First-principles data

* cubic spinel magnesium manganite (Fd-3m, No. 227): LDA magnetic moment per atom 0.62 μ_B/atom; vs measured: MgMn2O4 (phase not stated): saturation moment per atom 0.029 μB (4.2 K, approximate)
* HfV (Pm-3m), spins parallel: PBEsol magnetic moment per atom 0.94 μ_B/atom
* Fe2Lu2O3Se2 (I4/mmm, No. 139), keeping the Pr2Fe2O3Se2 lattice: r2SCAN magnetic moment per atom 0.89 μ_B/atom
* FeGa3Ir4La2 (P-4m2, No. 115): HSE06 (remark: not the ground state) magnetic moment per atom 0.41 μ_B/atom
* Br2FeI2Li (C2, No. 5), +0.75% isotropic strain within the (001) plane: vdW-DF2 magnetic moment per atom 0.00 μ_B/atom
* Y2Mn3FeSi4 (P-4m2): MGGAC magnetic moment per atom 0.86 μ_B/atom
* GdP2Sc (R-3m, No. 166): WC magnetic moment per atom 1.74 μ_B/atom
* EuPt (P63/mmc, No. 194): HISS magnetic moment per atom 3.55 μ_B/atom
* URuGa (P-62m), +1.5% uniaxial strain along [0001]: PBEsol magnetic moment per atom 0.49 μ_B/atom
* LaO8RuSr3Zn (Amm2, No. 38), -0.8% isotropic strain within the (100) plane: r2SCAN magnetic moment per atom 0.21 μ_B/atom
* CoHfMnRh (F-43m, No. 216), uniaxial [001] strain of +1%: r2SCAN magnetic moment per atom 1.27 μ_B/atom
* Co4Ga3Ge (R-3m, No. 166), keeping the Co4Ga3Sn lattice: MVS magnetic moment per atom 0.30 μ_B/atom
* InO3V (P63/mmc, No. 194), keeping the VGaO3 lattice: r2SCAN+rVV10 magnetic moment per atom 0.40 μ_B/atom
* PuAl3 (Pm-3m), +3% biaxial strain in the (001) plane: LDA magnetic moment per atom 0.00 μ_B/atom
* Ba3Mn2O6Sr (C2, No. 5), keeping the Ba3SrCu2O6 lattice: HSE06 magnetic moment per atom 0.62 μ_B/atom
* Al8Gd2Ge4HgPt (C2/m, No. 12): r2SCAN magnetic moment per atom 0.89 μ_B/atom
* CuIr (Pm-3m, No. 221): r2SCAN magnetic moment per atom 0.49 μ_B/atom
* In2Pu (Cmmm, No. 65), +1.5% isotropic strain within the (100) plane: TASK (remark: not the ground state) magnetic moment per atom 0.00 μ_B/atom
* AlBaO6Ti2 (Cm, No. 8): optB88-vdW magnetic moment per atom 0.10 μ_B/atom
* CoRh4Si2 (R-3m, No. 166), 120-degree spiral spin configuration: PBEsol magnetic moment per atom 0.00 μ_B/atom
* CrHf2N4Nb (C2/m, No. 12): PBEsol magnetic moment per atom 0.24 μ_B/atom
* 1T-chromium ditelluride (P-3m1, No. 164): rev-vdW-DF2 magnetic moment per atom 0.80 μ_B/atom; vs measured: saturation moment per atom 0.7 μB (magnetisation)
* As3Mn4Ru8Sb (Pm-3m, No. 221): vdW-DF magnetic moment per atom 1.00 μ_B/atom
* Ba3ZrTiRuO9 (Amm2): HSE06 magnetic moment per atom 0.13 μ_B/atom
* Mn2AlB2 MAB phase (Cmmm), +1.2% biaxial strain in the (001) plane: PBEsol magnetic moment per atom 0.15 μ_B/atom
* AsMnORh (Pmmn, No. 59), parallel spin configuration: PBEsol magnetic moment per atom 1.07 μ_B/atom
* TiFe4In (F-43m), +1.6% biaxial strain in the (111) plane: WC (remark: doubtful) magnetic moment per atom 1.06 μ_B/atom
* Fe2Mn (Fmmm, No. 69), -0.8% isotropic strain within the (001) plane: PBEsol magnetic moment per atom 1.63 μ_B/atom
* CoIr (Pm-3m, No. 221), keeping the IrAl lattice: PBEsol magnetic moment per atom 1.14 μ_B/atom
* CsCl-type AuTi: r2SCAN (remark: doubtful) magnetic moment per atom 0.56 μ_B/atom
* Fe4CoAl5 (P4/mmm): PBEsol+SOC magnetic moment per atom 0.26 μ_B/atom
* N2NiOPb3 (P4/mmm, No. 123): revTPSS magnetic moment per atom 0.13 μ_B/atom